DFT results

formula	space group	case	expt.	theory	remark	result
GeSi3O8	C2/m	+1% biaxial strain in the (100) plane	-	PBE	-	theoretical minimum vertical band gap 3.714 eV
HfNbTi₂O₈	Pmmm, No. 47	biaxial ε_∥ = -2%, (100) plane	-	PBE	-	cell volume per atom 11.3 Å³ per atom
MgSnN₂ (magnesium tin nitride)	P3m1, No. 156	P = 20 GPa	-	PET-OMAD-S (machine-learned potential)	-	lowest zone-centre optic mode frequency (negative when imaginary) 116.1 cm⁻¹
LiPF₄	P-43m, No. 215	-	-	HSE06@PBE	-	theoretical energy band gap 4.62 eV
HgZn₃S₂Se₂	Amm2, No. 38	-	-	PBEsol+D3	-	theoretical energy band gap 0.75 eV
Sr₂Mn₃Au₆	C2/c, No. 15	-	-	PBE	-	maximum atom-resolved spin moment 3.690 μ_B
K₃CaNi₂F₉	P4/mmm, No. 123	-	-	PBE+U	-	cell volume per atom 15.0 Å³ per atom
Ga₂TeSe	P-6m2, No. 187	-	GaTe0.5Se0.5 (alloy, monoclinic, C2/m): band gap 1.8 eV (nanostructure, photoluminescence)	GW (G₀W₀@PBE)	-	theoretical minimum vertical band gap 0.855 eV
AgBiSeTe	R3m, No. 160	biaxial ε_∥ = -2.4%, (11-20) plane	-	CHGNet 0.3.0 (machine-learned potential)	-	cell volume per atom 31.8 Å³ per atom
tetragonal CsO2	I4/mmm	-	highest zone-centre phonon 1137 cm⁻¹ (300 K, Raman)	SevenNet-l3i5 (machine-learned potential)	without LO-TO splitting	highest-frequency Γ mode without LO–TO splitting 1109 cm⁻¹
NiSi	Pmmn	-	NiSi (Pnma): formation enthalpy -89.6 kJ/mol (298 K)	r²SCAN	doubtful: it includes the strain energy of another functional's geometry	formation energy -0.40 eV/atom
TiHf₂Si₆	C222, No. 21	in the TiTa₂Si₆ lattice	-	PW91	-	DOS within ~0.2 eV of E_F 0.374 states/eV per atom